{"compound": "CDA (CsH2AsO4)", "space_group": "P2_1", "method": "hybrid DFT (HSE06)", "calculated lowest direct bandgap [eV]": 6.09}
{"compound": "CoMnSi2N4", "space_group": "Pc", "method": "DFT (r2SCAN)", "calculated lowest direct bandgap [eV]": 1.39}
{"compound": "FeMn2OF5", "space_group": "P-42_1m", "method": "r2SCAN+U", "calculated lowest direct bandgap [eV]": 1.68}
{"compound": "KNbCl6", "space_group": "I-4", "method": "hybrid DFT (HSE06)", "calculated lowest direct bandgap [eV]": 3.33}
{"compound": "magnesium nitride chloride (Mg2NCl)", "space_group": "R-3m", "method": "hybrid DFT (HSE06)", "calculated lowest direct bandgap [eV]": 3.67, "D_calc [g/cm³]": 2.92}
{"compound": "Ag2GeS3", "space_group": "Cc", "method": "hybrid DFT (HSE06)", "calculated lowest direct bandgap [eV]": 2.06, "D_calc [g/cm³]": 4.71, "measured": "Ag2GeS3 (Cmc21): smallest direct gap = 2.13 eV (powder, UV-vis diffuse reflectance); Ag2GeS3 (orthorhombic, Cmc21): density = 4.828 g/cm³ (calculated from lattice parameters, X-ray)"}
{"compound": "BiAsP2Se6", "space_group": "P1", "method": "hybrid DFT (HSE06)", "calculated lowest direct bandgap [eV]": 1.17}
{"compound": "Sc2Li3S4Cl", "space_group": "R-3m", "method": "hybrid DFT (HSE06)", "calculated lowest direct bandgap [eV]": 3.67}